Calculated properties

PET-OMat-S (machine-learned potential) run on monoclinic Ru6Cu2IrCo6 (#8) (remark: not the ground state) finished: volume per atom = 12.6 Å3/atom
GGA-PBEsol run on monoclinic Mg3ZnW4N8 (#12) finished: volume per atom = 9.7 Å3/atom
r²SCAN run on B31 NiSi finished: volume per atom = 11.9 Å3/atom [lab value: volume 12.09 Å³/atom (diffraction)]
r2SCAN+rVV10 run on monoclinic Ca3Tl4Al2 (#12) finished: volume per atom = 25.9 Å3/atom